* Li2ZnCl4 in I41/amd, Te_Cl, on 1 of 16 sublattice sites: PBE (remark: doubtful) theoretical largest Eg near the Fermi energy 2.124 eV
* Mg6As2BiSb in Fmm2: PET-MAD-S 1.6 (machine-learned potential) mean atomic volume 27 Å³/atom
* NiSbS in P213: PBEsol heat of formation -0.4 eV atom⁻¹
* LiNH2O3 in P21/c, nanosheet, 1 layer thick: r2SCAN electron affinity χ 3.6 eV
* InGa2Al2As4P in Cm: PBE heat of formation -0.4 eV atom⁻¹
* MoNi3(1 0 0) surface in Pmmn, 6.4 Å thin film: r2SCAN density of states N(E) averaged over approximately EF ± 0.2 eV 0.993 states/eV per atom
* In4GaTe5(1 0 0) surface in C2/m, 12.4 Å thin film: PBEsol avg. NN distance rNN 2.941 angstrom, film thickness measured between the outermost atomic centers 11.37 angstrom, separation of the closest pair of atoms 2.781 angstrom
* Al2PAs(11-20) surface in P3m1, 9.9 Å thin film: HSE06 theoretical electronic band gap 2.4 eV
* RuCoSi2, thin (001)-oriented layer, thickness ≈ 9 Å, Ir substituted for the outermost Ru: PBE theoretical electronic band gap 0.0 eV
* NaLi5S6 in Amm2: PBE (remark: doubtful: it includes the strain energy of another functional's geometry) heat of formation -0.9 eV atom⁻¹
* Mg4ZnO5 in C2/m: PBEsol minimum optical phonon frequency ω_min at the Γ point (imaginary modes negative) 146.2 cm⁻¹
* Ga5Al3As8 in P3m1: PBE lattice parameter a 4.058 angstrom, c lattice constant 26.71 angstrom
* zinc blende InSb, neutral In_i, 32-atom host supercell: PBE maximum change in position of a host atom 2.779 angstrom
* zinc-blende AlAs in F-43m, (110) surface, 16.2 Å film: PBE surface energy per unit area 0.7 J m-2
* TaAs in I41md: r2SCAN lattice parameter a 3.442 angstrom, c lattice constant 11.75 angstrom, ρ 12.21 g cm⁻³, avg. NN distance rNN 2.613 angstrom, separation of the closest pair of atoms 2.613 angstrom; vs measured: a = 3.433, c = 11.633 Å (tetragonal I4_1md, 80 K, synchrotron powder XRD)
* VCrP2Se8 in C2, sheet, 1 layer: HSE06 theoretical electronic band gap 1.2 eV